DFT results

* cubic NaO₃F in #198: PBE0@PBE calculated smallest direct gap 6.195 eV
* Ta3VN4O4 in Cm, +1.5% uniaxial strain along [010]: r²SCAN calculated smallest direct gap 1.580 eV
* cubic CdS in #216: HSE06 calculated smallest direct gap 1.730 eV; vs experiment: band gap = 2.4 eV (sphalerite)
* rhombohedral BiSbSe₂Te in #160, +2.4% biaxial strain in the (0001) plane: B3LYP calculated smallest direct gap 0.943 eV; vs experiment: unstrained BiSbSe2Te (tetradymite solid solution, R-3m): band gap = 0.3 eV (77 K, scanning tunneling spectroscopy)
* HfZrGe2O8 in I-4, -2.25% biaxial strain in the (001) plane: PBE calculated smallest direct gap 4.328 eV
* trigonal ordered AlP₀.₅As₀.₅ in #156: HSEsol calculated smallest direct gap 2.849 eV
* hexagonal Li₃Bi in #194: GW (G₀W₀@PBEsol) calculated smallest direct gap 1.436 eV
* rhombohedral ordered Mg₀.₈Cd₀.₂Se in #160: HSE06 calculated smallest direct gap 2.579 eV
* gamma-Y₂Si₂O₇ in #14, -1.5% biaxial strain in the (001) plane: HSE06@PBE calculated smallest direct gap 6.953 eV
* monoclinic KSbS₂ in #15, +3.38% shear strain between [001] and [010]: PBEsol calculated smallest direct gap 1.478 eV; vs experiment: unstrained KSbS2 (C2/c): band gap = 1.67 eV (polycrystal, 300 K, database entry flagged as not calculated)
* trigonal Ga₂AlP₃ in #156, +2.4% biaxial strain in the (0001) plane, other dimensions held: PBE0@PBE calculated smallest direct gap 2.782 eV
* Ga4AlAs5 in I-4m2: HSEsol calculated smallest direct gap 1.187 eV; vs experiment: Al0.2Ga0.8As (alloy, F-43m): band gap = 1.76 eV (film, low temperature, -400 mV bias, photocurrent onset)
* parascandolaite (KMgF₃), +3% uniaxial strain along [110]: HSE06@PBE calculated smallest direct gap 9.619 eV
* spinel Sn₃N₄ in #227: GLLB-SC calculated smallest direct gap 1.413 eV; vs experiment: band gap = 1.55 eV (γ, spinel)
* cubic Cu₂O in #224, +6.75% shear strain between [001] and [110]: PBEsol calculated smallest direct gap 0.469 eV; vs experiment: unstrained Cu2O (cuprite, Pn-3m): band gap = 2.2 eV
* orthorhombic Ga₃PSb₂ in #44: GW (G₀W₀@PBE) calculated smallest direct gap 0.859 eV
* hexagonal ordered W₀.₅Mo₀.₅Se₂ in #187, +2% biaxial strain in the (0001) plane: r²SCAN+D3(BJ) calculated smallest direct gap 1.154 eV; vs experiment: unstrained W0.5Mo0.5Se2 (alloy, P63/mmc): smallest direct gap = 1.56 eV (optical absorption at room temperature)
* NaLiV2O6 in C2/c, +2% biaxial strain in the (001) plane: HSE06 calculated smallest direct gap 4.698 eV
* orthorhombic SrPbHf₂O₆ in #25, -1.5% biaxial strain in the (001) plane: LDA calculated smallest direct gap 3.401 eV
* monoclinic Ti₃SnO₈ in #12, +1.2% biaxial strain in the (001) plane: PBEsol calculated smallest direct gap 1.706 eV
* KMgBiH6 in P3m1: HSE06 calculated smallest direct gap 3.906 eV
* cubic InP in #216, -2% biaxial strain in the (001) plane: HSE06@PBE calculated smallest direct gap 1.121 eV; vs experiment: unstrained InP (F-43m): band gap = 1.35 eV (300 K)
* monoclinic Sn₃GeSi₂N₈ in #5, +0.8% uniaxial strain along [010]: PBE calculated smallest direct gap 1.007 eV
* monoclinic ordered Zr₀.₂₅Ti₀.₇₅O₂ in #10, +3% biaxial strain in the (100) plane: r²SCAN calculated smallest direct gap 2.301 eV
* B1 MgSe, -0.75% uniaxial strain along [110]: r²SCAN calculated smallest direct gap 3.438 eV; vs experiment: unstrained MgSe (zinc blende, F-43m): band gap = 4.05 eV (300 K)
* tetragonal BaTiO3 in P4mm, +1.5% biaxial strain in the (100) plane, other dimensions held: PBEsol calculated smallest direct gap 2.225 eV; vs experiment: unstrained BaTiO3 (tetragonal, P4mm): smallest direct gap = 3.05 eV (single crystal, 298 K, from k^2 extrapolation, optical absorption edge)
* cubic ZnSc₂S₄ in #227: HSE06 calculated smallest direct gap 1.515 eV; vs experiment: band gap = 2.07 eV (powder, diffuse reflectance)
* LiPb2ReO6 in Fm-3m: rSCAN calculated smallest direct gap 1.699 eV
* MgGeO3 in R32: PBE calculated smallest direct gap 2.827 eV; vs experiment: MgGeO3 (Pbca): optical gap = 5.68 eV (polycrystal, 295 K, diffuse reflectance)
* TiNF in F-43m: HSE06 calculated smallest direct gap 3.763 eV
* monoclinic LuGaO₃ in #12: HSE06@PBE calculated smallest direct gap 4.682 eV
* orthorhombic Al₄O₅ in #63, at 10 GPa: HSE06@PBE calculated smallest direct gap 1.546 eV